1. Au4 In3 Sb1 [Cmmm]: r2SCAN cell volume per atom 22.8 Å3/atom
2. C2H6Hg2O6S2 [C2/c], at 6 GPa: MACE-MPA-0+D3(BJ) (machine-learned potential) cell volume per atom 11.0 Å3/atom
3. Au2 Cd1 Se2 Si1 Te2 [Fmm2]: SG4 cell volume per atom 27.3 Å3/atom
4. Cd5 Mg1 S1 Te5 [Pmm2]: HSE06 cell volume per atom 33.2 Å3/atom
5. In1 Ti3 [Cmcm]: r2SCAN cell volume per atom 18.0 Å3/atom
6. S (sulfur) [Pm-3m]: HSE06 cell volume per atom 16.5 Å3/atom [measured: S (Fddd): volume = 25.52 Å³/atom (diffraction)]
7. Ag1 Pd2 Sn1 [P4/mmm]: WC cell volume per atom 16.5 Å3/atom
8. Cu1 Rh1 Sn1 Ti1 [F-43m]: HSE06 cell volume per atom 15.3 Å3/atom
9. C1 Si1 Ti3 [Cmcm]: optPBE-vdW cell volume per atom 13.7 Å3/atom
10. Au2GaSn2 [Cmc21], +1.2% uniaxial strain along [010]: PBEsol cell volume per atom 23.7 Å3/atom
11. O1 Ta6 [C2/m], under 3 GPa: HSE06 cell volume per atom 16.1 Å3/atom
12. Mg3 O8 Sb2 [Cmce]: PET-OMat-S (machine-learned potential) cell volume per atom 12.4 Å3/atom
13. Pt1 Si1 Ta1 [F-43m]: MS-B86bl cell volume per atom 17.6 Å3/atom
14. O4 Sn3 Zn1 [Amm2]: vdW-DF3-opt2 cell volume per atom 17.7 Å3/atom
15. Cd4 S1 Se1 Te2 [P-4m2]: SevenNet-l3i5 (machine-learned potential) cell volume per atom 32.0 Å3/atom
16. Al1 Ni1 Pt1 [P3m1]: PBEsol cell volume per atom 13.2 Å3/atom
17. Ca1 Ga2 Mg1 Ni1 [P4/mmm], under 3 GPa: LDA cell volume per atom 18.2 Å3/atom
18. Mo8 Ni2 Ta1 [C2/m]: r2SCAN cell volume per atom 15.0 Å3/atom
19. W3SeS [Cmcm]: r2SCAN+D3(BJ) cell volume per atom 17.2 Å3/atom
20. Cd1 Mg5 S6 [P3m1]: PET-OMat-S (machine-learned potential) cell volume per atom 23.6 Å3/atom
21. Ca1 Zn1 [Pm-3m]: PBEsol+D3(BJ) cell volume per atom 22.2 Å3/atom
22. Au1 Nb1 [P4/mmm]: MACE-MPA-0 (machine-learned potential) cell volume per atom 17.6 Å3/atom
23. Hg1 Li1 P1 S4 [I-4]: r2SCAN cell volume per atom 23.6 Å3/atom
24. Nb2 Pt1 S6 [C2/m], under 1.5 GPa: r2SCAN+D3(BJ) cell volume per atom 18.6 Å3/atom
25. O6 Sn2 Zr1 [P-31m]: rigid-ion Morse (force field) cell volume per atom 12.1 Å3/atom
26. Ga2 Ir2 La1 [P4/nmm]: HSEsol cell volume per atom 18.4 Å3/atom
27. SO2 [Aea2]: r2SCAN+D3(BJ) (remark: doubtful) cell volume per atom 16.9 Å3/atom [measured: volume = 18.45 Å³/atom (143 K, diffraction)]
28. Cu4 Ga3 Zn1 [R-3m]: PBEsol cell volume per atom 13.0 Å3/atom
29. O6 Sc1 Y3 [R-3]: PBEsol cell volume per atom 13.9 Å3/atom
30. As1 Cu3 S4 [P-43m], +3% [001] uniaxial strain: MS-B86bl cell volume per atom 18.7 Å3/atom [measured: unstrained As1 Cu3 S4 (Pmn21): volume = 18.37 Å³/atom (diffraction)]
31. Cl1 Co1 O3 Sr2 [P4/nmm], AFM stacking of FM (100) layers: HISS (remark: doubtful) cell volume per atom 15.1 Å3/atom [measured: Cl1 Co1 O3 Sr2 (P4/nmm): volume = 15.22 Å³/atom (diffraction)]
32. Hf2 N4 Ti1 Zr1 [C2/m]: PET-MAD-S 1.6 (machine-learned potential) cell volume per atom 11.3 Å3/atom